Calculated properties

In3PAs2 (Imm2) by DFT-LDA → formation energy -0.20 eV/atom
Li2TaNbO6 (lithium tantalum niobium oxide) (R3), biaxial ε∥ = +3.6%, (0001) plane by HSE06@PBE → computed smallest direct gap 5.353 eV
Co4N (Pm-3m) by GGA-PBEsol → volume 9.9 Å³/atom
Mg5Zn2O7 (magnesium zinc oxide) (I4/mmm), +1.2% strain applied along the [001] axis by GGA-PBE → computed band gap 2.26 eV
Ag-Cu-Sn compound Ag2CuSn (P3m1) by vdW-DF-C09 → volume 17.6 Å³/atom
Ba2TiRuO6 (P4/mmm) by GGA-PBE (remark: doubtful: it includes the strain energy of another functional's geometry) → formation energy -2.40 eV/atom
V2TaNbO8 (vanadium tantalum niobium oxide) (C2/m) by GGA-PBE → magnetic moment 0.33 μB/atom
C (Fd-3m), under 6 GPa by GW (G0W0@PBE) → computed band gap 5.43 eV [measured: C (diamond, Fd-3m) at ambient pressure: band gap = 5.48 eV (298 K)]
GdCuPb (P63/mmc) by GGA-PBE → computed band gap 0.00 eV
PtNi3Si4 (platinum nickel silicide) (R3) by r²SCAN → density of states within about 0.2 eV of the Fermi level 0.351 states/eV per atom
SiO2 (Ima2) by MACE-MPA-0 (machine-learned potential) → volume 18.6 Å³/atom [measured: SiO2 (P3121): volume = 12.62 Å³/atom (diffraction)]
HfRuN2 (hafnium ruthenium nitride) (P-6m2), constrained to the HfZrN2 lattice by PW91 → density of states within about 0.2 eV of the Fermi level 0.917 states/eV per atom
CsCl-type IrAl by DFT-LDA → volume 13.1 Å³/atom
Mg6SeTe5 (Cmmm), under biaxial strain of +2.4% in the (001) plane, other dimensions fixed by MACE-MPA-0 (machine-learned potential) → energy relative to the unstrained cell 8.042 meV/atom, mean in-plane stress, positive in tension 1.923 GPa
Bi2Se3, sheet by HSE06@PBE → computed band gap 1.42 eV
Pb2BiNbO6 (lead bismuth niobium oxide) (Amm2), biaxial ε∥ = -2%, (010) plane by r²SCAN → electron effective mass 0.61 m_e